compound & space group & system & experiment & functional & remark & result \\
\hline
intermetallic TaAu$_{4}$ & I4/m & - & - & AM05 & - & E$_{f}$ -0.02 eV per atom \\
intermetallic CoCu$_{3}$ & R$\bar{3}$m & - & - & PBEsol & - & longitudinal sound velocity v$_{l}$ (polycrystalline) 5.428 km/s; polycrystalline transverse sound velocity 2.747 km/s; Debye temperature derived from elastic moduli 411.3 K \\
WMnFeAl & F-43m & - & - & optB88-vdW & - & lowest optical phonon frequency at Γ (imaginary shown as negative) 175.2 1/cm \\
fluorite CeO$_{2}$ & - & -1.5% biaxial strain parallel to (110) & unstrained CeO2 (Fm-3m): volume 13.18 Å³/atom (298 K, diffraction) & revTPSS & - & V/N 13.2 Å³ per atom \\
ScInAlN$_{3}$ (scandium indium aluminum nitride) & P3m1 & 8 GPa & - & HSE06 & - & computed E$_{g}$^dir 3.522 eV \\
MgCdHg$_{2}$S$_{4}$ (magnesium cadmium mercury sulfide) & I$\bar{4}$2m & with the lattice vectors of MgCdHg$_{2}$Se$_{4}$ & - & HSE06 & - & computed energy band gap 1.37 eV \\
LaPdCu2 & R3m & - & - & r²SCAN+D3(BJ)-ATM & - & average DOS within approximately ±0.2 eV of the Fermi level 0.473 states/eV per atom; average band velocity magnitude at E$_{F}$ 4.452 10⁵ m/s \\
BaMgAsBr & P4/nmm & -2% biaxial strain parallel to (110) & - & MS2 & - & computed E$_{g}$^dir 1.539 eV \\
VTaGe$_{4}$ (vanadium tantalum germanide) & C2/m & - & - & LDA & - & computed energy band gap 0.00 eV \\
Ga$_{2}$Al$_{3}$P$_{3}$As$_{2}$ & R3m & +0.5% biaxial strain parallel to (0001) & - & r²SCAN+rVV10 & - & strain energy E$_{s}$ 0.634 meV per atom; ⟨σ$_{∥}$⟩ (tension positive) 0.950 GPa \\
intermetallic PtCu$_{2}$Al$_{2}$ & Cm & - & - & r²SCAN+rVV10+SOC & - & V/N 13.2 Å³ per atom \\
InAl$_{2}$AsSb$_{2}$ & P3m1 & - & - & MS2 & doubtful: it includes the strain energy of another functional's geometry & E$_{f}$ -0.22 eV per atom \\
TaNb3Au2 & Amm2 & - & - & PBEsol & without LO-TO splitting & highest Γ-point phonon frequency 246 1/cm \\
Sn$_{2}$TiSe$_{4}$S$_{2}$ & C2/m & - & - & rVV10 & without LO-TO splitting & highest Γ-point phonon frequency 293 1/cm \\
intermetallic ZrIn$_{2}$Ga & I4/mmm & 1 GPa & - & r2SCAN & - & average DOS within approximately ±0.2 eV of the Fermi level 0.275 states/eV per atom; average band velocity magnitude at E$_{F}$ 7.958 10⁵ m/s \\
Zr2N2Se & P63/mmc & at 12 GPa & - & HSE06 & - & computed energy band gap 1.14 eV \\
Ca$_{3}$BeN$_{2}$O & P4/mmm & - & - & PBEsol & - & V/N 14.0 Å³ per atom \\
ZrSn$_{2}$SSe$_{5}$ & P3m1 & - & - & LDA & doubtful: it includes the strain energy of another functional's geometry & E$_{f}$ -0.72 eV per atom \\
Rh2ZnIn & P4/mmm & - & - & PET-MAD-S 1.6 (machine-learned potential) & - & elastic modulus C$_{44}$ 90.10 GPa; VRH Poisson's ratio 0.280; longitudinal sound velocity v$_{l}$ (polycrystalline) 5.011 km/s; polycrystalline transverse sound velocity 2.769 km/s; Debye temperature derived from elastic moduli 373.6 K \\
Cs$_{2}$FeCdC$_{6}$N$_{6}$ & Fm$\bar{3}$m & 2 GPa & - & BLYP & - & computed E$_{g}$^dir 4.332 eV \\
In$_{2}$GaAlSb$_{3}$As & P1 & - & - & HSE06 & - & computed energy band gap 0.81 eV \\
Li$_{2}$Ga$_{2}$SeTe$_{3}$ & C2 & - & - & r2SCAN & without LO-TO splitting & highest Γ-point phonon frequency 333 1/cm \\
Sn2PbSi & P-6m2 & -3% uniaxial strain along [0001] & - & r2SCAN & - & lowest optical phonon frequency at Γ (imaginary shown as negative) 17.19 1/cm \\
LuYO$_{3}$ (lutetium yttrium oxide) & P2$_{1}$/m & - & - & HSE06 & - & E$_{f}$ -3.52 eV per atom \\